DFT results

With PBEsol, we obtain for alpha-Sr2CrO4 (I4/mmm) a magnetic moment of 0.3 μB/atom.
With r²SCAN, we obtain for Y₂MnCoO₆ (P6̄m2, hexagonal) (biaxially strained by -2% in the (112̄0) plane) (remark: not the ground state; doubtful: the cells may differ in a second way, such as a distortion that only some of them made, so their differences needn't come from the stated change) a magnetic moment of 0.6 μB/atom.
When Ni (Fm-3m) is measured, the saturation moment per atom is 0.6 μB (fcc). With SCAN, we obtain for Ni a magnetic moment of 0.7 μB/atom.
With PBE+U, we obtain for K₄Na₂Ni₂O₅ (P4₂/mnm, tetragonal) a magnetic moment of 0.0 μB/atom.
Calculations on Li₃CoAl₉Si₅ (P6̄2m, hexagonal) with PBE yield a magnetic moment of 0.0 μB/atom.
Calculations on TiFe₃O₆ (R3, rhombohedral) (biaxially strained by -1% in the (0001) plane) with LDA yield a magnetic moment of 0.4 μB/atom.
When Ni0.5Pt0.5 (alloy, Fm-3m) is measured, the saturation moment per atom is 0.22 μB (average moment per atom). With LDA, we obtain for L10 NiPt (P4/mmm) a magnetic moment of 0.5 μB/atom.
Calculations on FeTe (P4/nmm, tetragonal) (cell parameters taken from FeSe) with rev-vdW-DF2 yield a magnetic moment of 0.9 μB/atom.
With LDA, we obtain for ZrCrMnOs (I4̄m2, tetragonal) (remark: doubtful) a magnetic moment of 0.2 μB/atom.
With r²SCAN, we obtain for BiMn₅Co₂O₁₂ (C2/m, monoclinic) a magnetic moment of 1.2 μB/atom.
With PBE+U, we obtain for Na₂YMnF₇ (Imma, orthorhombic) a magnetic moment of 0.0 μB/atom.
With r²SCAN, we obtain for ordered FeNi₂Ge₀.₅Si₀.₅ (P4/mmm, tetragonal) a magnetic moment of 0.9 μB/atom.
With PBE, we obtain for a sheet of HfVSe2Te2 (-2% uniaxial strain along a shortest lattice vector) a magnetic moment of 0.2 μB/atom.
Calculations on ordered CsNiCl₁.₅I₁.₅ (Cm, monoclinic) (uniaxial strain ε = +1% along [001]) with PBE yield a magnetic moment of 0.4 μB/atom.
Calculations on CuMn₅O₈ (I4̄m2, tetragonal) with r²SCAN yield a magnetic moment of 1.4 μB/atom.
With HSE06, we obtain for HfTi2VO8 (Pmmm) a magnetic moment of 0.1 μB/atom.
Calculations on TlFeO3 (R-3c) (-2% biaxial strain in the (10-10) plane) with PBE yield a magnetic moment of 0.6 μB/atom.
Calculations on FeVO₄ (Cmmm, orthorhombic) with TPSS yield a magnetic moment of 0.2 μB/atom.
Calculations on Fe₅Mn₃ (Cmmm, orthorhombic) with PBE (remark: doubtful) yield a magnetic moment of 1.6 μB/atom.
With PBE+U, we obtain for GdAl₁₂Pb₁₆ (I4̄3m, cubic) a magnetic moment of 0.3 μB/atom.
With LDA, we obtain for Sr₂RuPbO₆ (I4/m, tetragonal) (cell parameters taken from Sr₂RuSnO₆) a magnetic moment of 0.2 μB/atom.
With r²SCAN, we obtain for NbCo₅O₈ (R3̄m, rhombohedral) a magnetic moment of 0.1 μB/atom.
With PBE, we obtain for V₃Pd₁₀Tl₉ (C2/m, monoclinic) a magnetic moment of 0.1 μB/atom.
Calculations on Mn4CrGaO7 (P63/mmc) with r²SCAN yield a magnetic moment of 0.0 μB/atom.
With vdW-DF-cx+U, we obtain for TiCrO₂Br₂ (Pmm2, orthorhombic) (cell parameters taken from TiCrO₂Cl₂) a magnetic moment of 0.7 μB/atom.
Experimentally, FeB (Pnma) has a saturation moment per atom of 0.56 μB (extrapolated to 0 K). Calculations on B27 FeB with PBE yield a magnetic moment of 0.6 μB/atom.
Calculations on WReS₄ (P6̄m2, hexagonal) (at p = 3 GPa) with PW91 yield a magnetic moment of 0.0 μB/atom.
With PW91, we obtain for FePd₆In (P4/mmm, tetragonal) a magnetic moment of 0.5 μB/atom.
With LDA, we obtain for NiCo₅Pd₂ (P3m1, trigonal) a magnetic moment of 1.1 μB/atom.
In the lab, MnFeCoGa (F-43m) shows a saturation moment per atom of 0.8 μB (5 K, SQUID magnetometry). Calculations on MnFeCoGa (F4̄3m, cubic) with optB88-vdW yield a magnetic moment of 0.8 μB/atom.
Calculations on WRe₃Se₂Te₆ (P3m1, trigonal) with rVV10 yield a magnetic moment of 0.1 μB/atom.
With r²SCAN, we obtain for Mn₃TeO₆ (R3̄, rhombohedral) a magnetic moment of 0.0 μB/atom.